Simulation summary

Compound  Symmetry  Case  Functional  Remark  Result  observed
Ta3TiV8  P3m1, #156  neutral vanadium vacancy defect (Va_{V}) (site 1 of 4), 36-atom supercell  DFT (r2SCAN)  -  density of states within about 0.4 eV of the Fermi level 1.228 states/eV per atom  -
Bi2O6Se  Ccce, #68  (110) face, 8.0-Å-thick slab  HISS+SOC  -  calculated band gap 4.2 eV  -
Al5BaMg7  Cm, #8  -  rSCAN  -  density of states within about 0.4 eV of the Fermi level 0.381 states/eV per atom  -
Mg2YAg  Cmcm  neutral Ag-on-Mg antisite, 32-atom cell, from the pure elements  MACE-MPA-0 (machine-learned potential)  -  formation energy -0.1 eV  -
Mg2Co3Ga  R-3m  Fe substituting for Co, 1 in 12  DFT (r2SCAN)  -  density of states within about 0.4 eV of the Fermi level 0.458 states/eV per atom; spin polarisation near the Fermi level -29.89 %; net spin moment of the cell 17.77 μB; largest spin moment on one atom 2.632 μB  -
MoAl12  Im-3  W substituting for Mo, 1 in 4  HSE12s  doubtful  density of states within about 0.4 eV of the Fermi level 0.259 states/eV per atom  -
Ge3InLa2Pd4  P-4m2, #115  neutral O interstitial (O_{i}), 30-atom supercell  BLYP  -  density of states within about 0.4 eV of the Fermi level 0.521 states/eV per atom  -
AuBa2Zn3  Fmmm, #69  -  r²SCAN+SOC  -  density of states within about 0.4 eV of the Fermi level 0.660 states/eV per atom  -
Cr4IrMo  F-43m, #216  neutral Mo-on-Ir antisite (Mo_{Ir}), 24-atom supercell  HLE17  -  density of states within about 0.4 eV of the Fermi level 1.235 states/eV per atom  -
GeTe2  I-42d  (110) surface, 20.5 Å film  HSEsol+SOC  -  calculated band gap 0.3 eV  GeTe2 (phase not stated): optical gap 0.82 eV (film, annealed at 100 °C, partly crystallised, Tauc plot)
Zr8Ga4BC3  R-3m  -  PET-OMAD-S (machine-learned potential)  -  formation energy -0.7 eV/atom  -
AlInGa2P3Sb  Pm  -  DFT (PBEsol)  -  formation energy -0.3 eV/atom  -
Ga5Al3Sb8  Cm  -  DFT (PBEsol)  -  bulk modulus 53 GPa  -
AsAuCa  P63mc, #186  neutral Ca vacancy defect (Vac_{Ca}), 24-atom supercell, elemental reference states  DFT (LDA)  doubtful: it includes the strain energy of another functional's geometry  formation energy 3.8 eV  -
Hf3ZrTiSe10  Cm  -  r²SCAN+D3(BJ)  -  formation energy -1.5 eV/atom  -
β-As2Te3  R-3m, #166  Lu on the Te site (Lu_{Te}) (3-fold site), site fraction 1/21  vdW-DF-cx  -  calculated widest gap near the Fermi level 0.417 eV; calculated gap between filled and empty levels 0.000 eV  undoped As2Te3 (amorphous): optical gap 0.83 eV (298 K, from (αħω)^1/2 extrapolation)
Au4GaHf  Cmmm, #65  (100) face, 7.3-Å-thick slab  DFT (r2SCAN)  -  density of states within about 0.2 eV of the Fermi level 0.439 states/eV per atom  -
Co3Ga  Fm-3m, #225  Ni on the Co site (Ni_{Co}) (next to 8 Co), site fraction 1/24  GAM  doubtful: it includes the strain energy of another functional's geometry  substitution energy 0.0 eV  -
Mn3N2  P4/mmm, #123  -  DFT (PBEsol)  -  density of states within about 0.4 eV of the Fermi level 0.640 states/eV per atom; largest spin moment on one atom 2.445 μB  Mn3N2 (I4/mmm): ordered moment 3.4 μB (for Mn, 11 K, neutron powder diffraction)
Ag2BeSe4Si  I-4, #82  Mn on the Ag site (Mn_{Ag}) (site 1 of 2), 6.25% Mn-doped  DFT (r2SCAN)  doubtful: the moment doesn't fit the electron count, so bands are partly filled on this k-mesh  calculated widest gap near the Fermi level 1.782 eV; calculated gap between filled and empty levels 0.000 eV  -
AlMg2NaS4  I-42m, #121  neutral Mg-on-Al antisite (Mg_{Al}), 64-atom supercell  BEEF-vdW  -  net spin moment of the cell 0.998 μB; largest spin moment on one atom 0.107 μB  -
Ag3KRb2Sb2  R-3m, #166  neutral K-on-Ag antisite (K_{Ag}), 32-atom supercell  r²SCANh  -  calculated widest gap near the Fermi level 0.997 eV; calculated gap between filled and empty levels 0.997 eV  -
CsYMnBr6  P312  (11-20) surface, 7.0 Å film  DFT (r2SCAN)  -  surface energy 0.1 J/m2  -
BiInSb2Te6  -  As on the Te site (As_{Te}) (next to 1 In and 2 Sb) in a sheet, site fraction 1/12  DFT (PBEsol)  doubtful  work function 5.0 eV  -